With DFT (PBEsol), we obtain for Pb2CdSnTe4 (Cccm, No. 66) (remark: doubtful: it relaxed to a cell whose proportions differ from the given one's by over 8%) a calculated bandgap of 0.0 eV.
Calculations on MgMoS4 (P2/c, No. 13) with MN12-SX yield a calculated bandgap of 0.0 eV.
With HSE06 hybrid DFT, we obtain for TaNi4Al5 (P4/mmm, No. 123) (+0.5% equibiaxial strain in (001)) a calculated bandgap of 0.0 eV.
With DFT (PBEsol), we obtain for LaPtAs (I4_1md, No. 109) an elastic constant C33 of 215.9 GPa, an elastic constant C44 of 35.50 GPa, a VRH Poisson's ratio of 0.344, a longitudinal sound velocity vl (polycrystalline) of 4.109 km/s, an aggregate shear-wave velocity VS of 2.003 km/s and a Debye temperature from elastic constants of 238.8 K.
With OFR2, we obtain for RuGe2 (P4/mmm, No. 123) an enthalpy of formation of -0.1 eV per atom.
With AM05, we obtain for LaAgSbF (P4/nmm, No. 129) (-3% uniaxial strain parallel to [001]) a DOS within ~0.2 eV of EF of 0.035 states/eV per atom.
Calculations on CaCu2In2S5 (P1, No. 1) with HSEsol yield a calculated Eg (direct) of 1.216 eV.
Calculations on CaLaCo4Ge4 (P4/mmm, No. 123) with r2SCAN meta-GGA yield an enthalpy of formation of -0.5 eV per atom.
With DFT (PBEsol), we obtain for YbI2 (Pnnm, No. 58) an incompressibility of 21 GPa.
With HSE06 hybrid DFT, we obtain for Cr3MnSe8 (R-3m, No. 166) (-4.5% equibiaxial strain in (0001)) a maximum local spin moment of 3.514 μ_B.
Calculations on Al2SiSe (I-42d) (at 4 GPa) with BEEF-vdW yield an atomic volume of 23 Å³ per atom.
Calculations on ZnPb3S3Se (R3m, No. 160) with DFT (PBEsol) yield an atomic volume of 24 Å³ per atom.
Calculations on Ir7Sn (Fm-3m, No. 225) with OFR2 (remark: doubtful: it includes the strain energy of another functional's geometry) yield an enthalpy of formation of 0.0 eV per atom.
With DFT (PBEsol), we obtain for Hf3Cu (P4/mmm, No. 123) an enthalpy of formation of -0.1 eV per atom.
With SOGGA, we obtain for CdHg2ZnTe4 (I-4, No. 82) (+1.6% equibiaxial strain in (001)) a calculated bandgap of 0.0 eV.
With vdW-DF2, we obtain for Mg2Ta2O7 (Fd-3m, No. 227) an enthalpy of formation of -3.1 eV per atom.
With DFT-LDA, we obtain for Cs2LiNF6 (Fm-3m, No. 225) an electron effective mass of 1.72 mₑ.
With PET-OMat-S (machine-learned potential), we obtain for W2MoSiC4 (P3m1, No. 156) (-2% equibiaxial strain in (0001)) a strain energy of 9.338 meV atom⁻¹ and a mean in-plane stress (negative in compression) of -6.328 GPa.
With MACE-MPA-0+D3(BJ) (machine-learned potential), we obtain for AuBiO2 (P2_1/m, No. 11) an incompressibility of 62 GPa.
Calculations on Au7Cu2In2 (Immm, No. 71) with optB88-vdW yield a calculated bandgap of 0.0 eV.
With CAM-B3LYP, we obtain for In6S7 (P21/m) (+1.6% uniaxial strain along [010]) (remark: doubtful: the run may have ended in a false, metastable or unconverged electronic or spin state) a calculated Eg (direct) of 3.411 eV. Experimentally, unstrained In6S7 (P21/m) has a band gap of 0.64 eV (single crystal, electrical conductivity and Hall coefficient against temperature).
With DFT-LDA, we obtain for La7YO12 (Pm, No. 6) a calculated bandgap of 2.2 eV.
With SevenNet-l3i5 (machine-learned potential), we obtain for HfTiZr2Co2Si6 (Cm, No. 8) (remark: doubtful: it relaxed to a cell whose proportions differ from the given one's by over 8%; without LO-TO splitting) a highest Γ-point phonon frequency of 428 cm-1.
Calculations on CrMn2AlB4 (Pmmm, No. 47) with MACE-MPA-0 (machine-learned potential) yield an atomic volume of 9 Å³ per atom.